DFT results

## α-Al2O3 in R-3c, (0001) surface, 6.5 Å film
LDA results
remark: doubtful: it includes the strain energy of another functional's geometry
γ$_{surf}$: 2.1 J m-2
experiment: Al2O3 (R-3c): mean surface energy = 1 J/m² (from equilibrium with liquid nickel, sessile drop)

## rhombohedral CuTa in R$\bar{3}$m, no. 166, (11$\bar{2}$0) face, 5.5 Å thick film
WC results
remark: doubtful: it includes the strain energy of another functional's geometry
γ$_{surf}$: 2.1 J m-2

## orthorhombic TiScN$_{2}$ in Pmmn, no. 59, (010) face, 8.8 Å thick film
AM05 results
remark: doubtful: it includes the strain energy of another functional's geometry
γ$_{surf}$: 1.2 J m-2

## Nb2CN in P-6m2
PBE results
near-Fermi-level density of states (DOS, window half-width ≈ 0.2 eV): 0.508 states/eV per atom
average Fermi velocity: 3.645 10⁵ m/s

## CsPbBrCl2 in P4/mmm
PBEsol results
remark: doubtful: the cell and its end members may not have kept one structure
E$_{mix}$ (ref. CsPbCl$_{3}$ and CsPbBr$_{3}$, both Pm$\bar{3}$m): 1.641 meV/atom

## rhombohedral CdSnTe$_{2}$ in R$\bar{3}$m, no. 166
SevenNet-0 (machine-learned potential) results
volume: 31 Å³ per atom

## GeSiO4 in Cmmm, (010) surface, 9.3 Å film
LDA results
remark: doubtful: it includes the strain energy of another functional's geometry
γ$_{surf}$: 1.5 J m-2

## SiSn in Pmma
PET-OMat-S (machine-learned potential) results
polycrystalline shear modulus in the Voigt-Reuss-Hill approximation: 29.60 GPa
Young's modulus (Voigt–Reuss–Hill average): 74.69 GPa

## NaAlSi in P4/nmm
PBE results
near-Fermi-level density of states (DOS, window half-width ≈ 0.4 eV): 0.147 states/eV per atom

## hexagonal YSi$_{2}$ (yttrium disilicide) in P6/mmm, no. 191, (11$\bar{2}$0) face, 10.2 Å thick film
r²SCAN results
remark: doubtful: it includes the strain energy of another functional's geometry
γ$_{surf}$: 0.6 J m-2

## MgZn2O3 in Imm2, (010) surface, 4.9 Å film
HSE06 results
calculated smallest valence-to-conduction band gap at the same k-point: 3.788 eV
experiment: MgZn2O3 (alloy, P63mc): band gap = 3.99 eV (film, optical transmission)

## orthorhombic ordered Sn$_{0.25}$Si$_{0.75}$O$_{2}$ in Immm, no. 71, silicon-site gallium (Ga$_{\mathrm{Si}}$) (6-fold site), 8.33% Ga-doped
PBE results
unit-cell edge length a: 5.717 angstrom
unit cell dimension b: 6.167 angstrom
lattice parameter c: 6.364 angstrom
average distance from the dopant site to its 6 nearest neighbors: 1.976 angstrom
per-atom volume change ΔV/V$_{0}$: 1.982 %

## cubic NbZrBa$_{2}$O$_{6}$ in Fm$\bar{3}$m, no. 225, niobium-site iron (Fe$_{\mathrm{Nb}}$), on 1 of 4 sublattice sites
PW91 results
remark: doubtful: it includes the strain energy of another functional's geometry
ΔE$_{sub}$: 3.4 eV

## rhombohedral Ca$_{2}$SiCO$_{6}$ in R32, no. 155, calcium-site lutetium (Lu$_{\mathrm{Ca}}$), on 1 of 8 sublattice sites
PBE results
remark: doubtful
net spin magnetic moment per cell: 0.096 Bohr magnetons
largest single-site spin moment (m$_{max}$): 0.002 Bohr magnetons

## LaRhGe3 in I4mm, (100) surface, 4.4 Å film
MS2 results
near-Fermi-level density of states (DOS, window half-width ≈ 0.2 eV): 0.665 states/eV per atom

## orthorhombic Ta$_{2}$O$_{5}$ (tantalum(V) oxide) in Cmmm, no. 65, tantalum-site zirconium (Zr$_{\mathrm{Ta}}$), 25% Zr-doped
HSEsol results
calculated max. energy gap near E$_{F}$: 2.739 eV
calculated HOMO-LUMO energy gap ΔE$_{HL}$: 0.372 eV
largest single-site spin moment (m$_{max}$): 0.287 Bohr magnetons
experiment: undoped Ta2O5 (phase not stated): band gap = 4.0 eV

## TiSi2C3 in I-4m2, neutral Ti vacancy, 54-atom cell
PW91 results
remark: doubtful: the moment doesn't fit the electron count, so bands are partly filled on this k-mesh
calculated HOMO-LUMO energy gap ΔE$_{HL}$: 0.000 eV

## monoclinic PdCoGe$_{2}$ in P2$_{1}$, no. 4, (001) face, 14.6 Å thick film
PBEsol results
near-Fermi-level density of states (DOS, window half-width ≈ 0.2 eV): 0.563 states/eV per atom

## orthorhombic NiCoFe in Imm2, no. 44, (010) face, 3.5 Å thick film
PBEsol results
near-Fermi-level density of states (DOS, window half-width ≈ 0.2 eV): 1.524 states/eV per atom
spin polarisation of the electronic states near the Fermi level: -77.62 %
largest single-site spin moment (m$_{max}$): 2.749 Bohr magnetons

## KAlSiO4 in P31c, In substituting for Si, 1 in 6
PBEsol results
ΔE$_{sub}$: 7.9 eV

## L12 AgPt3 in Pm-3m
EAM (force field) results
Debye temperature from elastic wave velocities: 251.0 K

## orthorhombic ordered In$_{0.5}$Al$_{0.5}$As in Ima2, no. 46, neutral aluminum vacancy (V$_{\mathrm{Al}}$) (site 2 of 2), cell size N$_{atoms}$ = 32
r2SCAN+rVV10 results
remark: doubtful: the moment doesn't fit the electron count, so bands are partly filled on this k-mesh
calculated max. energy gap near E$_{F}$: 0.706 eV
calculated HOMO-LUMO energy gap ΔE$_{HL}$: 0.000 eV

## trigonal ordered GaTe$_{0.5}$Se$_{0.5}$ in P$\bar{3}$m1, no. 164, sheet, layer count 3
HSE06 results
remark: doubtful
IP: 5.2 eV

## orthorhombic copper diselenide
PET-OMAD-S (machine-learned potential) results
volume: 19 Å³ per atom
experiment: volume = 19.43 Å³/atom (diffraction)